First-principles data

Ga5Te6 (space group C2/m)
functional: HSE12s
volume: 26.1 Å³/atom

trigonal Co₂Ni₃Ru (space group P3m1, no. 156)
functional: PBEsol
volume: 11.0 Å³/atom

palmierite-type Ba3Nb2O8 (space group R-3m), +0.5% biaxial strain in the (0001) plane
functional: PET-OMat-S+D3(BJ) (machine-learned potential)
volume: 17.9 Å³/atom
expt.: unstrained Ba3Nb2O8 (R-3m): volume = 17.29 Å³/atom (diffraction)

trigonal Al₄Ga₄Se₇S (space group P3m1, no. 156)
functional: PET-MAD-S 1.6+D3(BJ) (machine-learned potential)
volume: 24.2 Å³/atom

hexagonal In₃PdIrHf₃ (space group P6̄, no. 174)
functional: PET-OMat-S (machine-learned potential)
volume: 20.3 Å³/atom

ZrNH (space group P42/mmc)
functional: SevenNet-l3i5 (machine-learned potential)
volume: 10.8 Å³/atom

orthorhombic Al₂CuNi (space group Imm2, no. 44), +1% biaxial strain parallel to (001)
functional: PBEsol
volume: 12.8 Å³/atom

tetragonal In₂Ta₃Hf₃ (space group I4mm, no. 107)
functional: r²SCAN
volume: 20.2 Å³/atom